DFT results

| Crystal | Space group | Theory | Result | experimental value |
|---|---|---|---|---|
| B8 N8 O6 Ti3 | P-3 | r2SCANh | theoretical smallest direct band-gap energy Eg,dir 1.97 eV; calculated density 2.79 g/cc; E_compound − E_competing phases 71 meV per atom | - |
| Cd1 Mg1 Se2 | P-4m2 | HSE06 hybrid DFT | theoretical smallest direct band-gap energy Eg,dir 2.46 eV; theoretical band gap including spin-orbit coupling 2.33 eV | - |
| Ir1 O6 Sr4 | R-3c | HSE06 hybrid DFT | theoretical smallest direct band-gap energy Eg,dir 1.44 eV | - |
| Ga2 S3 | Cmc21 | r2SCAN+rVV10 | theoretical smallest direct band-gap energy Eg,dir 2.85 eV | Ga2 S3 (Cc): band gap 2.8 eV |
| ZnSe | Pm-3n | HSE06 hybrid DFT | theoretical smallest direct band-gap energy Eg,dir 2.36 eV; theoretical band gap including spin-orbit coupling 2.28 eV | ZnSe (F-43m): band gap 2.58 eV (298 K, direct); ZnSe (cubic, F-43m): band gap 2.8 eV |
| O4 Sc1 Ta1 | P21/c | HSE06 hybrid DFT | theoretical smallest direct band-gap energy Eg,dir 4.21 eV; theoretical band gap including spin-orbit coupling 4.21 eV | - |
| Cu1 Rb1 Te1 | P4/nmm | r2SCAN+rVV10 | theoretical smallest direct band-gap energy Eg,dir 0.78 eV | - |
| As7 Cs7 S14 Se1 Si1 | P1 | HSE06 hybrid DFT | theoretical smallest direct band-gap energy Eg,dir 2.75 eV | - |
| Al1 Cs1 Ge1 O4 | Pna21 | HSE06 hybrid DFT | theoretical smallest direct band-gap energy Eg,dir 5.75 eV; theoretical band gap including spin-orbit coupling 5.75 eV | - |
| PdHfF8 | C2/m | HSE06 hybrid DFT | theoretical smallest direct band-gap energy Eg,dir 2.92 eV; theoretical band gap including spin-orbit coupling 2.75 eV | - |
| Al1 Ga1 O3 | P21/c | HSE06 hybrid DFT | theoretical smallest direct band-gap energy Eg,dir 6.05 eV; calculated density 5.31 g/cc; E_compound − E_competing phases 27 meV per atom | Al1 Ga1 O3 (alloy, R-3c): band gap 6.45 eV (film, XPS energy-loss onset) |
| O3 Sc1 Y1 | Pnma | HSE06 hybrid DFT | theoretical smallest direct band-gap energy Eg,dir 6.37 eV; calculated density 4.95 g/cc; E_compound − E_competing phases 30 meV per atom | density 4.931 g/cm³ (perovskite, from unit-cell volume) |
| O19 Sb6 Sr4 | I41/amd | HSE06 hybrid DFT | theoretical smallest direct band-gap energy Eg,dir 2.94 eV | - |
| Ag2 Hf1 S3 | P31m | HSE06 hybrid DFT | theoretical smallest direct band-gap energy Eg,dir 2.26 eV; theoretical band gap including spin-orbit coupling 1.92 eV | - |
| PdGe2Te2I2Br2 | P-3m1 | HSE06 hybrid DFT | theoretical smallest direct band-gap energy Eg,dir 0.63 eV; theoretical band gap including spin-orbit coupling 0.31 eV | - |
| Ga1 Ge1 Na1 Se4 | I-4 | HSE06 hybrid DFT | theoretical smallest direct band-gap energy Eg,dir 2.91 eV; theoretical band gap including spin-orbit coupling 2.84 eV | - |